{"formula": "ThBi2", "sg": "I4/mmm", "xc": "r2SCAN+rVV10", "cell volume per atom [Å³/atom]": 31.7, "observed": "ThBi2 (P4/nmm): volume 31.27 Å³/atom (diffraction)"}
{"formula": "RbLa2Br5", "sg": "I4/mcm", "xc": "r2SCAN+rVV10", "cell volume per atom [Å³/atom]": 31.2}
{"formula": "radium titanium fluoride RaTiF6", "sg": "Fm-3m", "xc": "HSE", "cell volume per atom [Å³/atom]": 23.5}
{"formula": "vanadium ruthenium phosphide V3RuP4", "sg": "Cmce", "xc": "r²SCAN", "cell volume per atom [Å³/atom]": 13.4}
{"formula": "PaOF3", "sg": "Cc", "xc": "r2SCAN+rVV10", "cell volume per atom [Å³/atom]": 12.8}
{"formula": "Cr3Ir3SiP2", "sg": "Amm2", "xc": "GGA-PBE", "cell volume per atom [Å³/atom]": 13.8}
{"formula": "V3Sn", "sg": "Pm-3n", "xc": "r²SCAN", "cell volume per atom [Å³/atom]": 15.9, "observed": "volume 15.44 Å³/atom (diffraction)"}
{"formula": "Mn2PN3", "sg": "Cc", "xc": "r2SCAN+rVV10", "cell volume per atom [Å³/atom]": 10.7}
{"formula": "Co2O2(SO4)·3H2O", "sg": "P1", "case": "no spin", "xc": "r2SCAN+rVV10", "cell volume per atom [Å³/atom]": 9.2}
{"formula": "Hf-Ta-Ir compound Hf3Ta2Ir3", "sg": "P63/mcm", "xc": "GGA-PBEsol", "cell volume per atom [Å³/atom]": 17.8}
{"formula": "WO3", "sg": "I4/mcm", "xc": "r²SCAN", "cell volume per atom [Å³/atom]": 13.3, "observed": "WO3 (P21/c): volume 13.22 Å³/atom (diffraction)"}
{"formula": "zirconium zinc nitride Zr2ZnN", "sg": "P63/mmc", "xc": "r2SCAN+rVV10", "cell volume per atom [Å³/atom]": 16.1}
{"formula": "lithium ruthenium zinc phosphide LiRu2ZnP2", "sg": "P4mm", "xc": "r²SCAN", "cell volume per atom [Å³/atom]": 14.6}
{"formula": "lithium nickel chromium oxide LiNi2CrO4", "sg": "Imma", "xc": "r2SCAN+U", "cell volume per atom [Å³/atom]": 8.8}
{"formula": "SrMnPF", "sg": "P4/nmm", "xc": "r²SCAN", "cell volume per atom [Å³/atom]": 18.3}
{"formula": "U2C2As", "sg": "C2/m", "xc": "r²SCAN", "cell volume per atom [Å³/atom]": 17.8}
{"formula": "tantalum oxide Ta3O4", "sg": "P-31m", "xc": "r²SCAN", "cell volume per atom [Å³/atom]": 12.7}
{"formula": "gadolinium aluminum tungsten oxide GdAlWO6", "sg": "P-31c", "xc": "HSE", "cell volume per atom [Å³/atom]": 12.0}
{"formula": "scheelite-type rubidium pertechnetate", "sg": "I41/a", "xc": "r²SCAN", "cell volume per atom [Å³/atom]": 18.7, "observed": "volume 18.70 Å³/atom (diffraction)"}
{"formula": "lanthanum bismuth copper sulfide LaBiCu2S4", "sg": "Pc", "xc": "r²SCAN", "cell volume per atom [Å³/atom]": 20.4}
{"formula": "barium lead zirconium oxide BaPbZrO4", "sg": "Cm", "xc": "HSE", "cell volume per atom [Å³/atom]": 16.4}
{"formula": "copper indium tin selenide Cu3InSnSe5", "sg": "Cm", "xc": "r2SCAN+rVV10", "cell volume per atom [Å³/atom]": 23.5}
{"formula": "cesium sodium telluride Cs3NaTe", "sg": "Pnma", "xc": "GGA-PBE", "cell volume per atom [Å³/atom]": 71.5}
{"formula": "thallium fluoride (TlF)", "sg": "P-43m", "xc": "r2SCAN+rVV10", "cell volume per atom [Å³/atom]": 20.8, "observed": "TlF (Pma2): volume 20.52 Å³/atom (diffraction)"}